Computed values

| Crystal | Symmetry | Case | Theory | Remark | Result | experiment |
|---|---|---|---|---|---|---|
| In2SbTe | P4/mmm | - | TM | - | calculated electronic band gap 0.00 eV | - |
| Cu | - | - | MS-B86bl | - | volume per atom 11.4 A^3/atom | volume = 11.81 Å³/atom (diffraction) |
| Cd2SiS4 | I-42m | - | LDA | - | volume per atom 23.0 A^3/atom | - |
| Bi4Sb2Se3 | P-3m1 | - | rVV10 | without LO-TO splitting | top zone-centre optical mode 145 1/cm | - |
| ZnScAl2 | F-43m | - | HISS+SOC | - | calculated electronic band gap 0.00 eV | - |
| SnPtPd2 | P4/mmm | -1.5% isotropic strain within the (001) plane | vdW-DF2 | - | lowest Γ-point phonon frequency excluding acoustic modes (imaginary reported as negative) 66.70 1/cm | - |
| InPdAu2 | I4/mmm | - | PET-OMat-S (machine-learned potential) | without LO-TO splitting | top zone-centre optical mode 137 1/cm | - |
| Mg2Cd2HgTe5 | Imm2 | +1.6% biaxial strain in the (100) plane, other dimensions held | PBEsol | - | lowest Γ-point phonon frequency excluding acoustic modes (imaginary reported as negative) 24.14 1/cm | - |
| Zn3MgTe4 | Amm2 | - | RS-DDH | - | calculated electronic band gap 2.24 eV | Zn3MgTe4 (alloy, F-43m): band gap = 2.4 eV (UV-vis-NIR transmittance) |
| Hg3STeSe | Cc | - | LDA | - | volume per atom 28.7 A^3/atom | - |
| GaPt2Ti2Sb | I-42d | - | PET-OMat-S (machine-learned potential) | - | volume per atom 19.1 A^3/atom | - |
| MgZr2N | R-3m | - | MS-PBEl | doubtful: it includes the strain energy of another functional's geometry | formation energy per atom -0.87 eV per atom | - |
| AuPtRhLu | Pmmm | - | r²SCAN | - | density 16.48 g cm⁻³; mean nearest-neighbor separation 2.851 Å; unit-cell edge length a 3.955 Å; unit cell dimension b 4.108 Å; lattice parameter c 4.154 Å; average of the 12 shortest interatomic distances from the Lu site 2.880 Å | - |
| BaMgAg2In2 | P-3m1 | - | r²SCAN | - | ab-plane electron-phonon resistivity at 300 K 15.47 μΩ cm; ρc (phonon-limited, 300 K) 161.1 μΩ cm; λe-ph 0.480; mean free path le of conduction electrons at 300 K 8.526 nm | - |
| Sn2Ge3SeTe4 | R3m | - | rVV10 | - | volume per atom 30.2 A^3/atom | - |
| TiSc2N2 | R-3m | - | r²SCAN | - | density of states N(E) averaged over approximately EF ± 0.2 eV 0.440 states/eV per atom; intraband plasma frequency ωp (E ∥ ab) 2.757 eV; mean ρ0 × λ over crystal directions 28.31 10⁻¹⁶ Ω m²; ρλ figure of merit for basal-plane transport 21.44 10⁻¹⁶ Ω m²; product of resistivity and electron mean free path along the c direction 78.80 10⁻¹⁶ Ω m² | - |